[PBE] γ-titanium aluminide (P4/mmm): a-axis length = 2.824 Å, cell parameter along the c axis = 4.072 Å [experiment: TiAl (tetragonal P4/mmm): a = 2.826, c = 4.074 Å (phase in multiphase Dy-doped Ti-Al alloy, XRD Rietveld refinement)]
[optB86b-vdW] RbPSe6 (Pca21): a-axis length = 11.865 Å, b = 6.792 Å, cell parameter along the c axis = 11.246 Å [experiment: a = 11.776, b = 6.858, c = 11.46 Å (293 K, diffraction, on the paper's own axes)]
[PBE0] monoclinic NiP2 (C2/c): a-axis length = 6.468 Å, b = 5.568 Å, cell parameter along the c axis = 5.595 Å, β = 119.12 deg [experiment: a = 6.374, b = 5.616, c = 5.629 Å (single crystal, 100 K, single-crystal X-ray diffraction, on the paper's own axes)]
[RPBE] Be3Mn4Si3O12S (P-43n): a-axis length = 8.395 Å [experiment: a = 8.236 Å (diffraction)]
[r2SCAN+rVV10] cotunnite-type strontium hydride: a-axis length = 6.311 Å, b = 3.826 Å, cell parameter along the c axis = 7.274 Å [experiment: a = 6.382, b = 3.874, c = 7.322 Å (powder X-ray diffraction, on the paper's own axes)]
[LAK] CsLu7S11 (Cmce): a-axis length = 15.393 Å, b = 13.479 Å, cell parameter along the c axis = 18.933 Å [experiment: a = 15.228, b = 13.357, c = 18.777 Å (293 K, diffraction, on the paper's own axes)]
[PBE] β-manganese monoboride: a-axis length = 5.439 Å, cell parameter along the c axis = 4.110 Å [experiment: a = 5.56, b = 2.977, c = 4.145 Å (diffraction, on the paper's own axes)]
[vdW-DF2] half-Heusler ZrCoSb (F-43m): a-axis length = 6.253 Å [experiment: a = 6.068 Å (half-Heusler)]